Calculated properties

formula	symmetry	system	method	remark	result	experiment
BaZn2V2O8	P-3m1	-	r²SCAN	-	computed band gap on the k-point mesh, which may exceed the true gap (0 if below 0.1 eV) 3.61 eV	-
fluorite ThO2	-	-	r²SCAN	-	εs 20.6	static permittivity = 18.9 (low-frequency dielectric measurement)
orthorhombic Ti2HfSiO8	Pmmm	-	GGA-PBEsol	-	computed min. direct gap 1.339 eV	-
trigonal PbCdTe2	P3m1	-	GGA-PBE	-	electron band mass 0.33 mₑ	-
orthorhombic CdMg3S3Se	Amm2	-	PBE+D3(BJ)	doubtful: it includes the strain energy of another functional's geometry	E_f -1.23 eV atom⁻¹	-
tetragonal NiCdF4	P4/mmm	-	r²SCAN	not the ground state	net spin moment 0.00 Bohr magnetons per atom	-
trigonal CdHgS2	P3m1	-	DFT-LDA	-	GH 16.20 GPa; VRH Young's modulus 45.47 GPa; second-order elastic constant C11 103.9 GPa; second-order elastic constant C12 72.82 GPa; second-order elastic constant C13 61.16 GPa; second-order elastic constant C33 109.8 GPa	-
rhombohedral GaIn6Sb7	R3m	-	GGA-PBE	doubtful: it includes the strain energy of another functional's geometry	E_f -0.11 eV atom⁻¹	-
tetragonal AlSc2YN4	P4mm	-	MACE-MPA-0 (machine-learned potential)	-	atomic volume 12.0 Å³/atom	-
cubic SnO2	Fd-3m	-	GGA-PBE	-	computed min. direct gap 1.349 eV	SnO2 (rutile, P42/mnm): band gap = 3.5 eV
orthorhombic BiSbO2Te2	Cmmm	under 6 GPa	r²SCAN	-	N(E) within ~0.2 eV of EF 0.299 states/eV per atom	-
orthorhombic Ag2PtH2	Immm	+0.75% uniaxial strain parallel to [010]	GGA-PBEsol	-	unit cell dimension a 2.881 Å; b lattice parameter 3.833 Å; c-axis lattice parameter 10.32 Å; volumetric mass density 12.03 g/cm3; nearest-neighbor distance averaged over all atoms 1.777 Å; shortest Pt nearest-neighbour distance 1.680 Å	-
hexagonal MoWS4	P-6m2	(0001) in-plane biaxial strain of +1.5%	PBE+D3(BJ)	-	strain perpendicular to the (0001) plane -0.488 %	-
hexagonal Ni6BSi2	P-62m	(0001) in-plane biaxial strain of -1%	rSCAN	-	N(E) within ~0.2 eV of EF 0.422 states/eV per atom	-
tetragonal Co3P2O9	I4cm	-	r²SCAN	-	maximum site-projected spin moment 2.830 μB	-
rhombohedral AlGaO3	R3c	+1% uniaxial strain parallel to [1-100]	GGA-PBEsol	-	strain energy per atom 0.933 meV per atom; axial stress under uniaxial loading (tensile positive) 3.300 GPa	-